Computed values

When FeSi (space group P213) (on the lattice of OsSi) is calculated with PBEsol, the bulk elastic modulus is 49 GPa. Experiment gives unstrained FeSi (B20, P213) a bulk modulus of 160 GPa (powder, neutron diffraction).
When GeSiN<sub>2</sub>O (space group Cm, no. 8) (-2.25% (001) biaxial strain) is calculated with HSE06@PBE, the computed bandgap is 5.23 eV.
When lithium hexafluoroarsenate(V) (space group R-3, no. 148) (-3% uniaxial strain parallel to [11-20]) is calculated with PET-OMAD-S (machine-learned potential), the cell volume per atom is 12.0 A^3/atom.
When BiInSb<sub>2</sub>Te<sub>6</sub> (space group R3m, no. 160) is calculated with r²SCAN+D3(BJ), the a is 4.307 Å, the length of lattice vector c is 61.42 Å, the calculated density is 6.729 g/cm3 and the mean NN distance is 3.019 Å.
We ran rVV10 on GaB<sub>2</sub>N<sub>3</sub> (space group Fmm2, no. 42) and found that its cell volume per atom is 10.7 A^3/atom.
We ran rev-vdW-DF2 on ordered GeS<sub>0.25</sub>Se<sub>0.75</sub> (space group Pm, no. 6) (-0.5% uniaxial strain parallel to [001]) and found that its cell volume per atom is 22.7 A^3/atom.
When the Mn-Fe-Pd compound MnFe<sub>2</sub>Pd<sub>3</sub> (space group P4/mmm, no. 123) is calculated with PET-OMat-S (machine-learned potential) (remark: without LO-TO splitting), the highest Γ-point phonon frequency is 232 1/cm.
We ran PBE on Pb2HfNbO6 (space group I4/m) and found that its electronic density of states near the Fermi level (within about 0.2 eV) is 0.413 states/eV per atom.